First-principles data

r²SCAN predicts that ZrAuF6 (Fm-3m) (remark: doubtful) has a V/N of 19.3 Å3/atom.
GGA-PBEsol predicts that FeAl5 (P-62m) (no spin) has an average DOS within approximately ±0.4 eV of the Fermi level of 0.496 states/eV per atom and an energy relative to the ferromagnetically initialized state of 0.00 meV per Fe atom.
GGA-PBEsol gives ordered KInS1.5Te0.5 (C2) an average electron effective mass of 0.30 m₀.
MS-B86bl gives TaPt2Pd (Pmmn) an average DOS within approximately ±0.2 eV of the Fermi level of 0.437 states/eV per atom.
r2SCANh predicts that RbKCdO2 (I4mm) (-3% biaxial strain in the (001) plane) has a computed energy band gap of 2.75 eV.
GGA-PBEsol gives samarium disulfide (SmS2) (P21/c) a magnetic moment per atom of 1.71 μB/atom.
BEEF-vdW predicts that MoRh4Cu (I422) has a computed energy band gap of 0.00 eV.
HSE predicts that Hf6AlGa2N3 (C2/m) has a computed energy band gap of 0.00 eV.
PET-OMat-S (machine-learned potential) predicts that Fe2V2O7 (C2/c) (remark: without LO-TO splitting) has a highest-frequency Γ mode without LO–TO splitting of 962 cm⁻¹.
AM05 predicts that Rb2CuTlF6 (Fm-3m) has an average DOS within approximately ±0.2 eV of the Fermi level of 0.296 states/eV per atom, a spin polarization around the Fermi energy of -65.08 % and a maximum spin magnetic moment on a single atom of 0.298 μ_B.
rev-vdW-DF2 predicts that ordered WSSe0.5Te0.5 (P3m1) (-3% biaxial strain in the (0001) plane, other dimensions held) has an E(ε) − E(0) of 30.02 meV per atom and a mean biaxial stress (tension positive) of -8.331 GPa.
Experiment gives MgZnO2 (alloy, P63mc) a band gap of 4.5 eV (film). r²SCAN gives MgZnO2 (P3m1) (+3% uniaxial strain along [11-20]) a computed min. direct gap of 2.230 eV.
r²SCAN gives a 2D sheet of Sb2SeS2 (-1.5% biaxial strain in its plane) a conduction band minimum below the vacuum level of 4.07 eV.
PET-OMat-S (machine-learned potential) gives PtCo3Ni (R3m) (remark: without LO-TO splitting) a highest-frequency Γ mode without LO–TO splitting of 267 cm⁻¹.
r²SCAN gives In4Al2P5As (P3m1) (on the lattice of In4Ga2P5As) a computed energy band gap of 1.23 eV.
OFR2 predicts that SrLa2Se2F4 (I4/mmm) has a computed min. direct gap of 1.590 eV.
GGA-PBEsol gives Ca2BiPO6 (Cmc21) a V/N of 13.9 Å3/atom.
r²SCAN predicts that BaLaAgSe3 (P21/m) has an E_f of -1.85 eV/atom.
MACE-MPA-0 (machine-learned potential) predicts that Sn2Ge5Se7 (R-3m) (remark: without LO-TO splitting) has a highest-frequency Γ mode without LO–TO splitting of 182 cm⁻¹.
GGA-PBEsol gives Cu2NiAl3 (P4/mmm) a V/N of 12.5 Å3/atom.
HSE gives K2CeAg2S4 (C2/m) (-4.5% uniaxial strain along [001]) (remark: doubtful: the pseudopotential, basis or grid may have caused an error) a computed min. direct gap of 1.652 eV.
r²SCAN predicts that Rb2SnSb2 (Ibam) has a transverse sound velocity v_t of the polycrystalline aggregate of 1.223 km/s and a θ_D^el of 115.7 K.
r²SCAN predicts that Ta5Al3 (I4/mcm) has an E_f of -0.27 eV/atom.
HSE12s predicts that Zr2WTi2C5 (R-3m) (at 12 GPa) has a V/N of 10.7 Å3/atom.